Simulation summary

Hg4Zn4SeSTe6 (P1), +3.6% biaxial strain in the (001) plane, other dimensions held by DFT (PBEsol) → energy difference ΔE with respect to the unstrained lattice 23.78 meV/atom, average in-plane stress (σxx + σyy)/2 (tensile > 0) 3.410 GPa
NbSn2S6 (R-3) by MS1 → N(E) within ~0.2 eV of EF 0.254 states/eV per atom
monoclinic Ba2ZnAsBi (P21/m, monoclinic), under biaxial strain of -2% in the (010) plane by HSE06 hybrid DFT → unit-cell parameter a 7.839 angstrom, b lattice parameter 4.753 angstrom, c 9.911 angstrom, ρ 5.858 g/cm3, ⟨dNN⟩ 2.766 angstrom, minimum first-shell coordination distance d_min of Bi 2.801 angstrom
tetragonal FeNi2Ga (P4/mmm, tetragonal) by RPA@PBEsol (remark: doubtful: it includes the strain energy of another functional's geometry) → E_form -0.2 eV atom⁻¹
tetragonal LaTiAl2O6 (P4/mmm, tetragonal) by r2SCAN+rVV10 → N(E) within ~0.2 eV of EF 0.134 states/eV per atom, spin polarization near the Fermi level 100 %, maximum local spin moment 1.060 μ_B
monoclinic Co4Ge (C2/c, monoclinic) by r2SCAN meta-GGA (remark: doubtful) → E_form 0.0 eV atom⁻¹
trigonal MgCd5Te6 (P3m1, trigonal), at the lattice parameters of MgZn5Te6 by DFT (PBEsol) → calculated Eg^dir 1.353 eV
rhombohedral BiOF (R-3m, rhombohedral) by G0W0+BSE → refractive index at 589 nm including excitonic effects 2.504; vs measured: BiOF (zavaritskite, P4/nmm): refractive index 2.213 (at 589 nm)
rutile MgF2, under biaxial strain of +1% in the (110) plane by TM → volume 11 Å3/atom; vs measured: unstrained MgF2 (P42/mnm): volume 10.88 Å³/atom (diffraction)
cubic Mg6TiO8 (Fm-3m, cubic) by HSE06 hybrid DFT → calculated bandgap 5.5 eV
orthorhombic HfV2Ta6C6 (Immm, orthorhombic), under biaxial strain of -3.6% in the (010) plane by r2SCAN meta-GGA → maximum first-shell bond length around hafnium 2.189 angstrom, strain perpendicular to the (010) plane 3.003 %
tetragonal HfZrPt12In2 (I4/mmm, tetragonal) by r2SCAN+D3(BJ)-ATM → calculated bandgap 0.0 eV